[r2SCAN] NiAs-type rhodium monotelluride: L* (CIELAB colour) = 82, color coordinate a* = -3, CIE b* = 14, CIELAB chroma C* = 14
[r²SCAN+rVV10] MgCaSrSbAs (No. 36): EFG tensor eigenvalue Vzz for Sr = 4.41 ×10²¹ V/m², electric field gradient asymmetry η at the strontium nucleus = 0.37, abs(CQ) for Sr = 32.5 MHz, frequency of the uppermost Sr NQR line = 5.36 MHz, EFG tensor eigenvalue Vzz for Ca = 1.17 ×10²¹ V/m², electric field gradient asymmetry η at the calcium nucleus = 0.67
[r2SCAN] ZnPdTeO6 (P-31c): Zn 3d orbital occupancy per atom = 9.9, occupied Zn 3d band centre relative to the VBM = -4.55 eV, Pd 4d orbital occupancy per atom = 7.8, occupied Pd 4d band centre relative to the VBM = -3.81 eV, Te 5s orbital occupancy per atom = 0.7, occupied Te 5s band centre relative to the VBM = -9.72 eV
[r2SCAN] Zn10LaSr (No. 47): real part of the dielectric constant at a wavelength of 633 nm = -3.2, dielectric loss factor ε″ at 633 nm wavelength = 27
[r2SCAN] SrRa4H10 (No. 166): mean Bader charge on radium atoms = 1.50 e, mean Bader charge on strontium atoms = 1.56 e, mean Bader charge on hydrogen atoms = -0.75 e
[r2SCAN] NbAu2Zn3 (P4/mmm) (remark: metallic, and in good metals electrons carry most of the heat): Pugh ratio (K/G) = 4.17, compressional wave velocity = 3.96 km s⁻¹, shear wave velocity = 1.69 km s⁻¹, Debye sound velocity vD = 1.91 km s⁻¹, characteristic Debye temperature Θ = 226 K, amorphous limit of the lattice thermal conductivity = 0.65 W/(m K)
[r²SCAN+rVV10 shifted to the HSE06 gap] HgCu2SiTe3Se (No. 8): theoretical absorption onset energy minus bandgap = 0.21 eV, direct absorption edge (α = 10 μm⁻¹) = 1.83 eV, α at 589 nm (direct transitions only) = 18 per μm, photovoltaic efficiency limit of a 0.5 μm film from direct optical transitions = 20.2 %
[r2SCAN] V2Sc3Si3 (No. 193): largest sphere-integrated spin magnetisation = 1.44 Bohr magnetons, energy change from the most favourable altermagnetic order to the most favourable competing order = -19 meV per magnetic atom
[r2SCAN] Cu2Cr3TaS8 (Pmna): occupied S 3p band centre relative to the VBM = -3.84 eV
[r2SCAN] AuYSe2 (No. 46): hull distance = 88 meV per atom, cohesive energy = 4.47 eV per atom, calculated density = 7.71 g/cm³, ΔEf with SOC = -1.312 eV per atom
[r2SCAN] ZnAl4O7 (C2/c): modulus of hydrostatic compression = 142 GPa
[r²SCAN+rVV10 shifted to the HSE06 gap] C13H14Cl2N2O2RuS (No. 2): RI (long-wavelength limit) = 1.89, optical permittivity ε_opt = 3.56, n(589 nm) = 1.95, birefringence in the long-wavelength limit = 0.127, refractive-index anisotropy at 589 nm = 0.152, Abbe's number = 17
[r2SCAN] Ti6C2O2N (No. 12): average volume of titanium atoms by Bader partitioning = 9.8 Å³, average volume of carbon atoms by Bader partitioning = 12.6 Å³, average volume of oxygen atoms by Bader partitioning = 10.8 Å³, average volume of nitrogen atoms by Bader partitioning = 11.4 Å³
[r²SCAN+rVV10] SiTeCl (C2/m): Si 3p orbital occupancy per atom = 2.4, Te 5s orbital occupancy per atom = 1.8, occupied Te 5s band centre relative to the VBM = -10.63 eV, Te 5p orbital occupancy per atom = 4.2, occupied Te 5p band centre relative to the VBM = -2.14 eV, Cl 3p orbital occupancy per atom = 5.4
[r²SCAN+rVV10] SnBa3O (No. 74), 119Sn Mössbauer spectrum: Sn IS vs. CaSnO3 or SnO2 = 1.83 mm/s, tin quadrupole splitting Δ = 0.01 mm/s, EFG tensor eigenvalue Vzz for Sn = -0.124 ×10²¹ V/m², electric field gradient asymmetry η at the tin nucleus = 0.76
[r2SCAN] GaAlO3 (R32): energy separation between the two highest valence bands = 0.04 eV
[r²SCAN+U] CoTi4P6O24 (No. 148): theoretical lowest direct bandgap = 3.15 eV
[HSE06] V2O3 (P-1): theoretical lowest direct bandgap = 2.46 eV; vs experimental value: V2O3 (C2/c): band gap 0.6 eV (at an unstated temperature)
[r²SCAN+rVV10] Bi2Sn6Pd (No. 189): Bi 6s orbital occupancy per atom = 1.9, DOS-weighted average of E − EF over occupied Bi 6s states = -10.86 eV, Bi 6p orbital occupancy per atom = 3.0, DOS-weighted average of E − EF over occupied Bi 6p states = -3.14 eV
[r2SCAN] Cu2ZnHfS4 (I-42m): abs(CQ) for Zn = 1.14 MHz, frequency of the uppermost Zn NQR line = 0.343 MHz, EFG tensor eigenvalue Vzz for Hf = 6.35 ×10²¹ V/m², electric field gradient asymmetry η at the hafnium nucleus = 0.00, abs(CQ) for Hf = 518 MHz, frequency of the uppermost Hf NQR line = 111 MHz
[r2SCAN] In6Pd4Sr (No. 187): product of resistivity and electron mean free path along the least favourable axis = 21.8 ×10⁻¹⁶ Ω m²
[r2SCAN] Ga2Rh3Y (No. 191): density of states at the Fermi energy = 0.51 per eV per atom
[r²SCAN+U] PrMn2O5 (Pbam): Pr 5d orbital occupancy per atom = 1.2, occupied Pr 5d band centre relative to the VBM = -3.22 eV, Mn 3d orbital occupancy per atom = 4.8, occupied Mn 3d band centre relative to the VBM = -3.58 eV, O 2p orbital occupancy per atom = 5.0, occupied O 2p band centre relative to the VBM = -2.79 eV
[r2SCAN] GaIn3Sr3 (No. 12): average volume of strontium atoms by Bader partitioning = 22.8 Å³, average volume of indium atoms by Bader partitioning = 42.2 Å³, average volume of gallium atoms by Bader partitioning = 29.2 Å³
[r²SCAN+rVV10] C16H9NO6 (No. 7): N 2p orbital occupancy per atom = 1.9, occupied N 2p band centre relative to the VBM = -8.39 eV
[r2SCAN] TiNiPt2 (P4/mmm): unscreened free-carrier plasma energy ħω_p = 2.59 eV, minimum Drude plasma frequency over polarization directions = 2.42 eV, lowest-energy plasmon = 22.16 eV, solar absorptance of an opaque sample = 38 %, T_lum (film thickness 10 nm) = 8 %, hyperbolic spectral bandwidth Δ(ħω) = 0.00 eV
[r2SCAN] Cu2BSe3 (No. 36): ε2 at 3 eV excluding the intraband (Drude) term = 1.7, ε2 at 5 eV excluding the intraband (Drude) term = 7.7
[r2SCAN] GaRu6Ti5 (No. 71): R(450 nm) = 60 %, R(550 nm) = 59 %, R(633 nm) = 57 %, R(650 nm) = 57 %
[r2SCAN] CuScSe2 (Pnma): distance between the nearest copper and selenium atoms = 2.38 Å, distance between the nearest scandium and selenium atoms = 2.63 Å
[r²SCAN+rVV10] C10H6AgNO2 (No. 2): theoretical lowest direct bandgap = 1.85 eV
[r2SCAN] Ba4ScPu3O12 (Im-3m): atomic volume = 16.1 Å3/atom
[r2SCAN] GaSc4C2S (No. 187): mean Bader charge on scandium atoms = 1.71 e, mean Bader charge on gallium atoms = -1.08 e, mean Bader charge on carbon atoms = -2.20 e, mean Bader charge on sulfur atoms = -1.38 e